First-principles data

| compound | space group | case | functional | remark | result | experiment |
|---|---|---|---|---|---|---|
| FeIr$_{2}$Rh | No. 119 | under 4 GPa | LAK | - | density of states within about 0.2 eV of the Fermi level 0.646 states/eV per atom; mean Fermi velocity 4.095 10⁵ m/s; spin polarisation near the Fermi level 2.37 %; largest spin moment on one atom 3.325 μB | - |
| FeNi7 | Fm-3m | - | DFT (LDA) | - | volume 10.1 Å³ per atom | - |
| Ti₆TaMoGe₄ | C2/m, #12 | - | optB88-vdW | - | density of states within about 0.4 eV of the Fermi level 0.744 states/eV per atom | - |
| Cd$_{2}$PbS$_{2}$Se | No. 1 | - | hybrid DFT (HSE06) | without LO-TO splitting | highest zone-center phonon 276 cm⁻¹ | - |
| B3 beryllium telluride | - | +1% equibiaxial strain in (111) | DFT (r2SCAN) | - | energy relative to the unstrained cell 1.981 meV/atom; mean in-plane stress, positive in tension 1.390 GPa | - |
| PtAgCu2 | P2/m | - | BLYP | - | volume 15.5 Å³ per atom | - |
| Zn$_{2}$CoNi | No. 12 | - | DFT (LDA) | - | magnetic moment 0.32 μB per atom | - |
| cubic lanthanum aluminate | No. 221 | - | evGW@r²SCAN | - | calculated band gap 5.71 eV | LaAlO3 (R-3c): band gap = 5.6 eV (single crystal, optical measurement) |
| HfTiZn$_{2}$ | No. 225 | - | WC | - | calculated band gap 0.00 eV | - |
| Hf$_{2}$GeAs$_{3}$ | No. 115 | - | DFT (r2SCAN) | - | lattice constant a 3.695 Å; lattice constant c 8.187 Å; density 9.724 g/cm³; mean distance to the nearest neighbour 2.720 Å | - |
| MgLa$_{2}$HfO$_{6}$ | No. 12 | - | DFT-PBEsol | - | elastic Debye temperature 445.4 K | - |
| VTa4TiC6 | P-3m1 | - | HISS | - | density of states within about 0.4 eV of the Fermi level 0.271 states/eV per atom | - |
| MnRuRhGe | No. 216 | - | HSE12 | - | density of states within about 0.2 eV of the Fermi level 0.268 states/eV per atom; spin polarisation near the Fermi level 50.12 %; shear modulus (Hill average) 111.8 GPa; Young's modulus (Hill average) 286.3 GPa; elastic constant C11 356.9 GPa; elastic constant C12 148.2 GPa | - |
| PbSi$_{3}$Ge$_{4}$ | No. 160 | -1.5% equibiaxial strain in (0001) | PET-MAD-S 1.6 (machine-learned potential) | - | volume 23.2 Å³ per atom | - |
| V$_{3}$RuN | No. 221 | - | hybrid DFT (HSE06) | - | lowest optical phonon at the zone centre (negative if imaginary) 75.71 cm⁻¹ | - |
| rutile GeO2 | P42/mnm | +3% shear strain between [001] and [110] | DFT (r2SCAN) | - | mean distance to the nearest neighbour 1.867 Å; shortest distance from Ge to its first shell of neighbours 1.856 Å; longest distance from Ge to its first shell of neighbours 1.909 Å | - |
| BaNi$_{2}$Cu$_{3}$ | No. 191 | - | DFT-PBEsol | - | elastic constant C33 195.4 GPa; elastic constant C44 59.04 GPa; Drude plasma energy (mean over directions) 4.040 eV; Drude plasma energy (in the basal plane) 3.974 eV; Drude plasma energy (along c) 4.170 eV; resistivity times mean free path, ρλ (mean over directions) 15.16 10⁻¹⁶ Ω m² | - |
| BaPb2S3 | Immm | - | PET-OMat-S (machine-learned potential) | without LO-TO splitting | highest zone-center phonon 212 cm⁻¹ | - |
| KTaAs2 | I-42d | +1.6% biaxial strain in the (001) plane | DFT-PBEsol | - | volume 33.4 Å³ per atom | - |
| CrPb$_{2}$ | No. 180 | - | TASK | not the ground state | density of states within about 0.2 eV of the Fermi level 0.418 states/eV per atom; spin polarisation near the Fermi level 16.84 %; largest spin moment on one atom 4.369 μB | - |
| Sr$_{2}$TeCl$_{2}$ | No. 164 | - | DFT (LDA) | - | formation energy -2.56 eV per atom | - |
| ScInN2 | R3m | - | PET-MAD-S 1.6+D3(BJ) (machine-learned potential) | - | elastic constant C44 37.58 GPa; Poisson's ratio (Hill average) 0.347; longitudinal speed of sound in a polycrystal 6.216 km/s; transverse speed of sound in a polycrystal 3.009 km/s; elastic Debye temperature 408.9 K | - |
| Sc$_{3}$Ga$_{2}$N$_{5}$ | No. 166 | - | DFT (r2SCAN) | - | volume 10.6 Å³ per atom | - |
| LuZrPd$_{2}$Sb$_{2}$ | No. 164 | - | DFT (r2SCAN) | - | formation energy -0.85 eV per atom | - |
| Ba$_{4}$Zn | No. 139 | - | MS-PBEl | - | density of states within about 0.2 eV of the Fermi level 1.504 states/eV per atom | - |
| Ga$_{3}$In$_{2}$Bi$_{5}$ | No. 119 | +1.6% equibiaxial strain in (100) | HSE12 | - | calculated band gap 0.00 eV | - |
| Mg2HfTiO6 | R3 | +1.5% uniaxial strain along [0001] | DFT (r2SCAN) | - | calculated band gap 4.05 eV | - |
| PbSi2Ge3 | P3m1 | - | PET-OMAD-S (machine-learned potential) | without LO-TO splitting | highest zone-center phonon 368 cm⁻¹ | - |
| 8H-silicon carbide | No. 186 | uniaxially strained by +1.5% along [1-100] | r²SCAN+D3(BJ)-ATM | - | volume 10.4 Å³ per atom | unstrained SiC (8-layer polytype, P63mc): volume = 10.34 Å³/atom (diffraction) |
| SrCdF$_{4}$ | No. 88 | - | HISS | - | volume 14.8 Å³ per atom | - |
| Ti2Bi5O12 | C2/m | - | DFT (r2SCAN) | - | volume 14.0 Å³ per atom | - |
| MoCu$_{2}$ | No. 227 | lattice parameters set to MoNi$_{2}$ values | DFT (LDA) | - | density of states within about 0.2 eV of the Fermi level 0.739 states/eV per atom | - |